Heusler Co2MnGa (Fm-3m) by DFT (LDA) => average DOS within approximately ±0.4 eV of the Fermi level 0.697 states/eV per atom, electron spin polarization in an energy window around E_F 65.30 %, highest spin magnetic moment among all atomic sites 2.556 μB [experiment: ordered moment = 3 μB (L21, for Mn)]
NbNi2Al (P63/mmc), Zn incorporated on the Al sublattice, 1 out of 8 by DFT (LDA) (remark: doubtful: the average over energy may be far from the value at the Fermi level itself, and can even change the other way) => average DOS within approximately ±0.4 eV of the Fermi level 0.586 states/eV per atom
Zr3TaS8 (R-3m) by HSE06+D3(BJ) => average DOS within approximately ±0.4 eV of the Fermi level 0.264 states/eV per atom
Sn4Ge3 (P1), neutral Ge vacancy (site 1 of 6), 28-atom cell by SCAN (remark: doubtful: a label or description may not fit the structure that was computed) => average DOS within approximately ±0.4 eV of the Fermi level 0.261 states/eV per atom
Hf2Ti3N4 (P-3m1), Mn incorporated on the Ti sublattice (3-fold site), 1 out of 12 by DFT-HSE06 => average DOS within approximately ±0.4 eV of the Fermi level 0.299 states/eV per atom, electron spin polarization in an energy window around E_F -0.82 %, highest spin magnetic moment among all atomic sites 3.912 μB
TaW2N3 (P3m1), neutral W vacancy (site 3 of 4), simulation box of 48 atoms by DFT-HSE06 => average DOS within approximately ±0.4 eV of the Fermi level 0.353 states/eV per atom
UAs (Fm-3m), Y substituting for U, 1 in 16 by DFT-r2SCAN => average DOS within approximately ±0.4 eV of the Fermi level 1.195 states/eV per atom, electron spin polarization in an energy window around E_F 77.24 %, net magnetic moment of the simulation cell (spin only) 41.81 μB, highest spin magnetic moment among all atomic sites 2.494 μB
Ta2Au (Fmmm), Zr incorporated on the Ta sublattice, doped with 5.56% zirconium by OFR2 => average DOS within approximately ±0.4 eV of the Fermi level 0.676 states/eV per atom
CaRhAl11 (P-1), neutral Al vacancy (next to 12 Al, 1 Ca and 1 Rh), simulation box of 26 atoms by HISS+SOC => average DOS within approximately ±0.4 eV of the Fermi level 0.303 states/eV per atom
Cu3BiSe4 (I-42m) by DFT-HSE06 => average DOS within approximately ±0.4 eV of the Fermi level 0.286 states/eV per atom
YPt2Zn (P4/mmm) by MS1 => average DOS within approximately ±0.4 eV of the Fermi level 0.233 states/eV per atom
ordered NbWSe3.5Te0.5 (P1) by vdW-DF-cx => average DOS within approximately ±0.4 eV of the Fermi level 0.514 states/eV per atom
La2Cu2O5 (Pbam), Co substituting for Cu, 1 in 8 by DFT-r2SCAN => average DOS within approximately ±0.4 eV of the Fermi level 0.075 states/eV per atom, electron spin polarization in an energy window around E_F -12.00 %, net magnetic moment of the simulation cell (spin only) 2 μB, highest spin magnetic moment among all atomic sites 2.279 μB
zircon-type NdCrO4 by DFT-HSE06 => average DOS within approximately ±0.4 eV of the Fermi level 0.446 states/eV per atom, electron spin polarization in an energy window around E_F 100 %, highest spin magnetic moment among all atomic sites 2.869 μB [experiment: ordered moment = 0.66 μB (for Cr, at 2 K, by neutron diffraction, on a powder)]
ordered Hf0.5Ti0.5Pd2 (Cmmm) by WC => average DOS within approximately ±0.4 eV of the Fermi level 0.622 states/eV per atom
La2Cu2Ga (C2/m) by WC => average DOS within approximately ±0.4 eV of the Fermi level 0.901 states/eV per atom
Y4Au3Zn (P4/mmm) by DFT-HSE06 => average DOS within approximately ±0.4 eV of the Fermi level 0.491 states/eV per atom
YCuSi (Pmmm), Ge incorporated on the Si sublattice, 1 out of 8 by DFT-PBEsol => average DOS within approximately ±0.4 eV of the Fermi level 0.482 states/eV per atom
TiAl3 (I4/mmm), V substituting for Ti (site 1 of 2), 25% V by DFT-r2SCAN => average DOS within approximately ±0.4 eV of the Fermi level 0.379 states/eV per atom
La3Pt4Ge4 (Immm) by r2SCAN+SOC => average DOS within approximately ±0.4 eV of the Fermi level 0.603 states/eV per atom
TiHf2NbO8 (P1), neutral O vacancy (site 3 of 4), simulation box of 36 atoms by DFT-PBEsol => average DOS within approximately ±0.4 eV of the Fermi level 0.387 states/eV per atom, electron spin polarization in an energy window around E_F 27.96 %, net magnetic moment of the simulation cell (spin only) 2.298 μB, highest spin magnetic moment among all atomic sites 0.510 μB
Mn4ZnN3 (P63/mmc), Cd substituting for Zn, 16.7% Cd by r2SCAN+rVV10 => average DOS within approximately ±0.4 eV of the Fermi level 0.486 states/eV per atom, electron spin polarization in an energy window around E_F 9.32 %, net magnetic moment of the simulation cell (spin only) 84.85 μB, highest spin magnetic moment among all atomic sites 3.496 μB
ordered Ta0.2Nb0.8 (I4/m) by DFT-HSE06 => average DOS within approximately ±0.4 eV of the Fermi level 1.156 states/eV per atom
Pt3PdTe8 (C2/m), neutral Pd-on-Te antisite (site 3 of 3), 36-atom cell by DFT-HSE06 (remark: doubtful: the cell, or its vacuum, may be too small for this result) => average DOS within approximately ±0.4 eV of the Fermi level 0.266 states/eV per atom